Computed values

We ran r2SCAN meta-GGA on the titanium silver indium nitride Ti4AgInN2 in P-6m2, hexagonal and found that its density of states within about 0.2 eV of the Fermi level is 0.511 states/eV per atom.

When intermetallic CoNi5 in P-62m, hexagonal is calculated with HSE06 hybrid DFT (remark: doubtful: the run may have ended in a false, metastable or unconverged electronic or spin state), the lowest optical phonon at the zone centre (negative if imaginary) is -216.6 cm⁻¹.

When the hafnium zirconium titanium selenide HfZrTiSe6 in P312, trigonal is calculated with r2SCAN meta-GGA, the hole mass (harmonic mean over directions) is 0.228 m_e.

When alpha-bismuth (under uniaxial strain of -1.5% in the [1-100] direction) is calculated with r2SCAN meta-GGA, the lowest optical phonon at the zone centre (negative if imaginary) is 88.34 cm⁻¹.

We ran r2SCAN meta-GGA on Ca2Zn3CdSe4Te2 in P1 and found that its mean electron effective mass is 0.18 electron masses.

We ran DFT (PBEsol) on AuCu2In in P4/mmm and found that its formation energy is -0.06 eV per atom.

We ran DFT (PBEsol) on ordered SrInAlTe2.5Se1.5 in P1, triclinic (remark: doubtful) and found that its static dielectric constant is 12.7.

We ran r2SCAN meta-GGA on intermetallic Sc2RuIn in P4/mmm, tetragonal (at 1.5 GPa) and found that its lowest optical phonon at the zone centre (negative if imaginary) is 113.5 cm⁻¹.

When the silver copper indium sulfide AgCuIn2S4 in I-42m, tetragonal is calculated with DFT (PBEsol) (remark: doubtful), the lattice thermal conductivity along the c axis at 300 K is 3.261 W/(m K).

We ran HSE06 hybrid DFT on intermetallic Ti3ReNi2 in P4/mmm, tetragonal and found that its calculated band gap is 0.00 eV.

We ran AK13 on Mg2GaPN4 in Pmn21 and found that its mean electron effective mass is 0.37 electron masses.

We ran r2SCAN meta-GGA on Na2TiTeO6 in R3 (-2.4% biaxial strain in the (0001) plane) (remark: without LO-TO splitting) and found that its highest zone-center phonon frequency is 728 cm⁻¹.

When GaAl2BN4 in I-4 is calculated with AM05, the volume is 9.4 Å³ per atom.

We ran DFT (PBEsol) on LiScSn2O6 in R3 and found that its formation energy is -2.23 eV per atom.

When the gold indium antimonide Au5InSb in P4/mmm, tetragonal is calculated with r2SCAN meta-GGA, the density of states within about 0.2 eV of the Fermi level is 0.313 states/eV per atom.

When ordered Al0.5In1.5GeS in C2, monoclinic is calculated with DFT (PBEsol), the hole mass (harmonic mean over directions) is 0.542 m_e.

When intermetallic TaNi6Cd in P4/mmm, tetragonal (cell parameters taken from TaNi6In) is calculated with r2SCAN+rVV10, the density of states within about 0.2 eV of the Fermi level is 0.832 states/eV per atom.

When Al2NP in Pmn21 (+1% biaxial strain in the (001) plane) is calculated with HSE06 hybrid DFT, the calculated smallest direct gap is 1.079 eV.

We ran r2SCAN meta-GGA on antifluorite dimagnesium carbide (under biaxial strain of +2.25% in the (110) plane, other dimensions fixed) and found that its energy relative to the unstrained cell is 9.941 meV/atom and its mean in-plane stress, positive in tension is 5.045 GPa.

When Cd2Si2AsN3 in C2, monoclinic is calculated with PET-OMat-S (machine-learned potential) (remark: doubtful: it relaxed to a cell whose proportions differ from the given one's by over 8%), the bulk modulus is 71 GPa.

When the niobium vanadium sulfide NbV2S6 in R-3, rhombohedral is calculated with r2SCAN+rVV10 (remark: doubtful), the volume is 18.5 Å³ per atom.

As measured, MgGeN2 (Pna21) has a band gap of 4.28 eV (film, optical transmittance). When MgGeN2 (magnesium germanium nitride) in P3m1, trigonal (under uniaxial strain of -2% in the [0001] direction) is calculated with HSE06 hybrid DFT, the calculated band gap is 1.48 eV.

We ran r2SCAN meta-GGA on NbRuMo4 in Cmm2 and found that its density of states within about 0.2 eV of the Fermi level is 0.710 states/eV per atom, its spin polarisation near the Fermi level is -3.68 % and its largest spin moment on one atom is 1.020 μB.

When the iron bismuth telluride FeBiTe in P21/c, monoclinic is calculated with LAK (remark: doubtful), the mean electron effective mass is 1.92 electron masses.

We ran SevenNet-0 (machine-learned potential) on intermetallic Ir2PdCd3 in Cmmm, orthorhombic and found that its lowest optical phonon at the zone centre (negative if imaginary) is 29.57 cm⁻¹.

We ran PET-MAD-S 1.6 (machine-learned potential) on ordered PbSe0.5S0.25Te0.25 in Cm, monoclinic (uniaxially strained by +2% along [001], zero transverse strain) (remark: without LO-TO splitting) and found that its highest zone-center phonon frequency is 167 cm⁻¹.

In experiments on AgAlSe2 (I-42d), the band gap is 2.55 eV. We ran HSE06 hybrid DFT on AgAlSe2 (silver aluminum selenide) in P3m1, trigonal and found that its calculated band gap is 1.87 eV.

We ran PET-OMat-S (machine-learned potential) on La6SbPSe4 in C2/m (on the lattice of La6AsPSe4) (remark: without LO-TO splitting) and found that its highest zone-center phonon frequency is 242 cm⁻¹.

We ran r2SCAN meta-GGA on the lithium mercury phosphide Li4HgP2 in R-3m, rhombohedral and found that its density is 3.643 g/cm³, its mean distance to the nearest neighbour is 2.483 Å, its lattice constant a is 4.346 Å, its lattice constant c is 24.28 Å and its mean distance from the Li site to its first shell of neighbours is 2.813 Å.

In experiments on Ta2O5 (Pmmm) at ambient pressure, the volume is 12.73 Å³/atom (diffraction). We ran SevenNet-0 (machine-learned potential) on Ta2O5 in Cmmm (at 3 GPa) and found that its volume is 14.0 Å³ per atom.

When K5H4Cl in Immm, orthorhombic is calculated with r2SCAN meta-GGA, the lattice constant a is 4.090 Å, the lattice constant b is 5.934 Å, the lattice constant c is 20.57 Å, the density is 1.563 g/cm³ and the mean distance to the nearest neighbour is 2.843 Å.

We ran DFT (PBEsol) on ordered Ta0.5Nb0.5Pd2 in Pmmm, orthorhombic and found that its density of states within about 0.2 eV of the Fermi level is 0.619 states/eV per atom, its shear modulus (Hill average) is 85.82 GPa, its Young's modulus (Hill average) is 228.6 GPa, its Drude plasma energy (mean over directions) is 5.689 eV, its resistivity times mean free path, ρλ (mean over directions) is 8.656 10⁻¹⁶ Ω m² and its Poisson's ratio (Hill average) is 0.332.